When tetragonal BaPd₂PAs (P4mm) (applied [001]–[100] shear of +4.5%) is calculated with PBEsol, the mean nearest-neighbour distance is 2.613 Å, the minimum distance from Ba to its nearest neighbors is 3.317 Å and the first-shell Ba bond distance (max.) is 3.700 Å.
When K2SnBr6 (Fm-3m) (at 2 GPa) is calculated with LDA, the lowest optical phonon frequency at Γ (imaginary shown as negative) is -47.75 1/cm.
When B2NP (P-6m2) is calculated with r2SCAN+rVV10, the average volume per atom is 12 Å^3/atom.
When Sr2H2ClBr (P4mm) (+1.6% uniaxial strain along [100]) is calculated with PET-MAD-S 1.6+D3(BJ) (machine-learned potential), the average volume per atom is 21 Å^3/atom.
When hexagonal YAuO₂ (P6₃/mmc) (+3% biaxial strain parallel to (0001), zero out-of-plane strain) is calculated with MACE-MPA-0 (machine-learned potential), the strain energy is 23.36 meV/atom and the mean biaxial stress (tension positive) is 6.840 GPa.
When tetragonal GeHf₅N₈ (I-4) (+2% biaxial strain parallel to (001), zero out-of-plane strain) is calculated with PET-OMat-S (machine-learned potential), the strain energy is 8.526 meV/atom and the mean biaxial stress (tension positive) is 5.011 GPa.
When LiBiTi2O6 (R3) (-2% biaxial strain in the (0001) plane) is calculated with r2SCAN+SOC (remark: doubtful), the m_e* is 1.90 mₑ.
When MgIr6Ga6 (P6/mmm) is calculated with PBEsol, the density ρ is 13.08 g/cm^3, the mean nearest-neighbour distance is 2.546 Å, the lattice parameter along the a axis is 5.394 Å, the length of lattice vector c is 8.041 Å and the average distance from the Ir site to its 10 nearest neighbors is 2.657 Å.
We ran PBEsol on 2H-CuAlO2 (P63/mmc) and found that its average volume per atom is 10 Å^3/atom. Experimentally, it has a volume of 9.99 Å³/atom (diffraction).
We ran PET-MAD-S 1.6 (machine-learned potential) on Nb2Ta2CN3 (Cmmm) and found that its bulk modulus K is 285 GPa.
We ran PBE on Tl2As2TiS6 (P-3) and found that its hole effective mass (harmonic mean over directions) is 0.513 mₑ, its Hill shear modulus is 14.00 GPa, its Hill Young's modulus E_H is 35.74 GPa, its C11 is 69.17 GPa and its C12 is 27.18 GPa.
When rhombohedral BiSbSeTe₂ (R3m) is calculated with PBE0@PBE, the calculated electronic band gap is 0.4 eV.
We ran r2SCAN on MgCdHgSe3 (P3m1) (-1.6% biaxial strain in the (11-20) plane) and found that its average volume per atom is 28 Å^3/atom.
We ran GFN1-xTB (tight binding) on SnSi3Ge4 (Pmm2) and found that its average volume per atom is 24 Å^3/atom.
We ran PBEsol on tetragonal V₂Se₅ (I4/mmm) (under 6 GPa) and found that its density of states within about 0.2 eV of the Fermi energy is 0.728 states/eV per atom.
We ran PBEsol on cubic K₂AgInCl₆ (Fm-3m) and found that its lowest optical phonon frequency at Γ (imaginary shown as negative) is -63.60 1/cm and its birefringence Δn (n_e − n_o) is 0.000.
When trigonal GeSi₂ (P3m1) is calculated with r2SCAN, the E_f is 0.0 eV/atom.
We ran LAK on monoclinic In₃AlN₄ (Pm) ((001) biaxial strain, ε = +1.5%) and found that its hole effective mass (harmonic mean over directions) is 0.357 mₑ.
We ran PBE on trigonal MgCd₃Zn₄O₈ (P3m1) (+1% axial strain in the [0001] direction) and found that its average volume per atom is 14 Å^3/atom.
We ran r2SCAN on monoclinic Al₃NPSb (Cm) (uniaxial strain ∥ [100]: +1.5%, transverse dimensions constant) and found that its calculated electronic band gap is 0.0 eV.
We ran PBEsol on Cd3S2Se (C2/m) (-1.2% biaxial strain in the (001) plane) and found that its first-shell Se bond distance (max.) is 2.855 Å and its strain component in the direction normal to (001) is 1.118 %.
We ran PBE on Mg2TiSiO6 (R3) and found that its static k value is 15.
We ran Stillinger-Weber (force field) on CdHgZn3Te5 (Cm) (+1% uniaxial strain along [001]) and found that its average volume per atom is 31 Å^3/atom.
We ran PBE on monoclinic SiSn (Cm) ((001) biaxial strain, ε = +1%) and found that its average volume per atom is 28 Å^3/atom.